Simulation summary

formula; symmetry; case; theory; remark; result; experimental value
MoGaO₃; P2₁/m; -; HSE; not the ground state; largest spin moment on one atom 1.986 μB; -
K₂AuCoO₄; Pm; -; HSE; -; largest spin moment on one atom 1.743 μB; -
CuCrSe₂; R3m; -; r2SCAN+rVV10; -; largest spin moment on one atom 3.055 μB; -
CoC2N2S2; C2/m; -; PBEsol+SOC; -; "largest spin moment on one atom 0.873 μB; largest orbital moment on one atom, in size 0.033 μB"; ordered moment = 3.018 μB (for Co, 1.5 K, powder neutron diffraction)
Cu₂MnSnSSe₃; Cm; -; HSE; -; largest spin moment on one atom 4.483 μB; -
V₃S₂Se₃Te; Cm; -; HSE06+D3(BJ); -; largest spin moment on one atom 1.242 μB; -
defect chalcopyrite MnGa₂S₄; -; under biaxial strain of -3% in the (001) plane; HSE; -; "largest spin moment on one atom 4.447 μB; energy relative to the unstrained cell 6.639 meV/atom; mean in-plane stress, positive in tension -1.647 GPa"; -
TiNi3; Pm-3m; on the lattice of TiIr3; GGA-PBEsol; -; largest spin moment on one atom 0.000 μB; -
Mn₂CoAl; F4̄3m; +0.5% [001] uniaxial strain; GGA-PBEsol; doubtful; "largest spin moment on one atom 2.407 μB; energy relative to the unstrained cell 0.167 meV/atom; uniaxial stress, positive in tension 0.951 GPa"; -
ZrVO₄; Pc; -; TASK; -; largest spin moment on one atom 1.116 μB; -
CsOsF₆; R3̄m; -; LDA+U; -; largest spin moment on one atom 2.118 μB; -
Gd₂Si₂O₇; C2/m; (100) plane strained biaxially by +1.5%, remaining dimensions unchanged; r2SCAN+SOC; -; "largest spin moment on one atom 6.733 μB; largest orbital moment on one atom, in size 0.004 μB"; -
Ni2SiO4; Fd-3m; -0.8% biaxial strain in the (110) plane; Hartree-Fock; -; "largest spin moment on one atom 1.901 μB; energy relative to the unstrained cell 1.699 meV/atom; mean in-plane stress, positive in tension -3.580 GPa"; unstrained Ni2SiO4 (Pnma): ordered moment = 2.03 μB (for Ni, 2 K, neutron powder diffraction)
NiCu₃; Pm3̄m; keeping the NiPt₃ lattice; DFT-LDA; -; largest spin moment on one atom 0.000 μB; -
CrWCl₆; R3̄; -; HSE; not the ground state; largest spin moment on one atom 2.699 μB; -
Cs2NaFeCl6 double perovskite; Fm-3m; +2.25% shear strain between [001] and [110]; revTPSS; -; largest spin moment on one atom 3.919 μB; unstrained Cs2NaFeCl6 (Fm-3m): ordered moment = 3.4 μB (for Fe, 1.5 K, neutron powder diffraction)